Simulation summary

Calculations on MnFe3Co2 (Pm) with r²SCAN yield a DOS within ~0.2 eV of EF of 0.521 states/eV per atom, a spin polarization ratio near the Fermi energy of -47.71 % and a maximum local spin moment of 3.450 Bohr magnetons.
Calculations on MnCo2Ge (Fm-3m) ((001) biaxial strain, ε∥ = +3%, ε⊥ = 0) with LDA yield a DOS within ~0.2 eV of EF of 0.353 states/eV per atom, an average Fermi velocity of 4.655 10⁵ m/s, a spin polarization ratio near the Fermi energy of 84.40 %, a maximum local spin moment of 2.985 Bohr magnetons, an E_MCA (positive: easy axis, negative: easy plane) of -0.014 meV atom⁻¹ and a magnetocrystalline anisotropy energy per unit volume (positive values favor an easy axis) of -0.188 MJ/m³. As measured, unstrained MnCo2Ge (Fm-3m) has an ordered moment of 3.25 μB (for Mn, XMCD).